First-principles data

When a neutral vacancy on the Ge sublattice (V_Ge) (next to 3 Ge and 1 Si) in trigonal Ge3Si2C (P3m1) (24-site supercell, all Δμ = 0 relative to the elemental phases) is calculated with HSE06 hybrid DFT (remark: doubtful: it includes the strain energy of another functional's geometry), the E_f is 1.93 eV.
In the lab, undoped CuGaO2 (R-3m) shows a band gap of 2.55 eV (powder, optical absorption). When substitutional P on the Ga site (P_Ga) in delafossite copper gallium oxide (doped with 14.3% phosphorus) is calculated with HSE06 hybrid DFT, the calculated largest spacing between adjacent energy levels near the Fermi level is 2.441 eV and the calculated E_LUMO − E_HOMO is 2.441 eV.
We ran MACE-MPA-0 (machine-learned potential) on rhombohedral WRuNiSi3 (R3m) and found that its elastic stiffness constant C44 is 40.26 GPa, its isotropic Poisson ratio (VRH) is 0.395, its polycrystalline longitudinal sound velocity is 5.144 km s⁻¹, its polycrystalline transverse sound velocity is 2.142 km s⁻¹ and its ΘD (elastic) is 292.6 K.
When a (110)-oriented surface of tetragonal Fe5PtPdNi3 (P4mm) (thickness t = 7.3 Å) is calculated with r2SCAN meta-GGA, the magnetic moment per atom is 1.79 Bohr magnetons per atom.
When orthorhombic MgP2 (Pna2_1) is calculated with GGA-PBEsol, the E_form is -0.36 eV atom⁻¹.
When cubic HoNi4Au (F-43m) is calculated with GGA-PBEsol (remark: doubtful), the density of states within about 0.4 eV of the Fermi energy is 1.791 states/eV per atom and the spin polarization near the Fermi level is -48.08 %.
We ran DFT-LDA on substitutional S on the O site (S_O) (site 2 of 2) in a sheet of scandium oxyiodide (1 out of 8) (remark: doubtful) and found that its conduction band minimum below the vacuum level is 4.28 eV.
We ran GGA-PBEsol on orthorhombic Ta2WVS8 (Pmm2) and found that its density of states within about 0.4 eV of the Fermi energy is 0.454 states/eV per atom, its spin polarization near the Fermi level is -8.01 % and its maximum atom-resolved spin moment is 1.173 Bohr magnetons.
When the (100) surface of Pt2GeBi (Pbcm) (7.8 Å film) is calculated with r2SCAN meta-GGA, the electron work function is 4.24 eV.
We ran SevenNet-0 (machine-learned potential) on substitutional Ag on the Mn site (Ag_Mn) in tetragonal dimanganese boride (I4/mcm) (1 out of 16) and found that its substitution energy E_sub is 4.29 eV.
When substitutional Cl on the As site (Cl_As) in chalcopyrite magnesium silicon arsenide (I-42d) (doped with 3.12% chlorine) is calculated with HSE06 hybrid DFT, the a-axis lattice constant is 5.927 angstrom and the c is 10.77 angstrom.
We ran HLE17 on Ge substituting for As in BaMgAsF (P4/nmm) (1 in 8) (remark: doubtful) and found that its total spin magnetic moment of the cell is 0.333 Bohr magnetons and its maximum atom-resolved spin moment is 0.097 Bohr magnetons.
We ran GGA-PBEsol on the (11-20) surface of KMgSbCl6 (P312) (10.0 Å film) and found that its calculated band gap Eg is 3.14 eV.
We ran PBEsol+DMFT on a (100)-oriented surface of tetragonal LaRhAsO (P4/nmm) (thickness t = 8.2 Å) and found that its largest screened d-shell local moment in the paramagnetic phase is 0.059 Bohr magnetons and its maximum equal-time d-shell moment is 1.211 Bohr magnetons.
When substitutional Cr on the In site (Cr_In) in cubic indium nitride (F-43m) (1 out of 16) is calculated with r2SCAN meta-GGA (remark: doubtful: the moment doesn't fit the electron count, so bands are partly filled on this k-mesh), the total spin magnetic moment of the cell is 2.037 Bohr magnetons and the maximum atom-resolved spin moment is 1.776 Bohr magnetons.
We ran r2SCAN meta-GGA on cubic Sr3CaO4 (Pm-3m) and found that its atomic volume is 16.5 Å^3/atom.
When ZnMoN2 (P63/mmc) is calculated with r²SCAN+rVV10, the average electron effective mass is 0.53 m_e.
In experiments on V3Pt (Pm-3n), the volume is 13.95 Å³/atom (diffraction). When A15 V3Pt (Pm-3n) is calculated with rev-vdW-DF2, the atomic volume is 13.7 Å^3/atom.
We ran HISS on a neutral interstitial O atom (O_i) in monoclinic Fr2Na3Br5 (C2/m) (30 atoms/cell) and found that its calculated E_LUMO − E_HOMO is 3.403 eV, its total spin magnetic moment of the cell is 2 Bohr magnetons and its maximum atom-resolved spin moment is 1.619 Bohr magnetons.
We ran HSE06+D3(BJ) on a neutral S interstitial in PtTiNb2S8 (P3m1) (36-atom cell) and found that its density of states within about 0.4 eV of the Fermi energy is 0.269 states/eV per atom.
When substitutional Ga on the Cu site (Ga_Cu) in a sheet of Cu2CrSe4 (1 out of 8) is calculated with HSE06 hybrid DFT, the calculated largest spacing between adjacent energy levels near the Fermi level is 0.714 eV, the calculated E_LUMO − E_HOMO is 0.714 eV, the total spin magnetic moment of the cell is 2 Bohr magnetons and the maximum atom-resolved spin moment is 2.071 Bohr magnetons.
We ran r2SCAN meta-GGA on WC-type vanadium carbide and found that its density of states within about 0.4 eV of the Fermi energy is 0.415 states/eV per atom, its spin polarization near the Fermi level is 8.58 % and its maximum atom-resolved spin moment is 0.784 Bohr magnetons.
When monoclinic Hf2SnS5Se (Cm) is calculated with PET-OMat-S+D3(BJ) (machine-learned potential), the E_form is -1.23 eV atom⁻¹.
We ran GGA-PBEsol on monoclinic Na3CuHg2Ge2S8 (C2) and found that its E_form is -0.54 eV atom⁻¹.
When a neutral vacancy on the S sublattice (V_S) (next to 2 Hf and 1 Zr) in triclinic Hf2Zr2SnS10 (P-1) (30 atoms/cell) is calculated with HSE06+D3(BJ), the calculated largest spacing between adjacent energy levels near the Fermi level is 1.006 eV and the calculated E_LUMO − E_HOMO is 0.142 eV.
When Mg substituting for Au in AuIn2 (Fm-3m) (1 in 8) is calculated with GGA-PBEsol, the density of states within about 0.4 eV of the Fermi energy is 0.345 states/eV per atom.
When rhombohedral Fe6Co (R-3m) is calculated with PET-OMat-S (machine-learned potential) (remark: without LO-TO splitting), the top zone-centre optical mode is 287 cm-1.
We ran r²SCAN+D3(BJ)-ATM on a (10-10)-oriented surface of rhombohedral Mg5Bi (R32) (thickness t = 8.0 Å) and found that its calculated band gap Eg is 0.00 eV.
When substitutional Fe on the Ni site (Fe_Ni) in orthorhombic BaNiGa2 (Cmcm) (1 out of 8) is calculated with r2SCAN meta-GGA (remark: doubtful), the total spin magnetic moment of the cell is 2.358 Bohr magnetons.
When a neutral vacancy on the Sb sublattice (V_Sb) (site 3 of 4) in tetragonal In3Ga4Sb7 (I-4m2) (28-site supercell, all Δμ = 0 relative to the elemental phases) is calculated with GGA-PBEsol, the E_f is 2.84 eV.
We ran HSE06 hybrid DFT on substitutional Pt on the Te site (Pt_Te) (4-fold site) in tetragonal digallium pentatelluride (I4/m) (1 out of 20) and found that its a-axis lattice constant is 8.043 angstrom, its c is 6.921 angstrom, its average nearest-neighbor distance at the 4-coordinate dopant site is 2.643 angstrom and its relative variation of the volume per atom is -1.951 %.
When orthorhombic Nb5WC2N4 (Imm2) is calculated with TM, the density of states within about 0.4 eV of the Fermi energy is 0.326 states/eV per atom.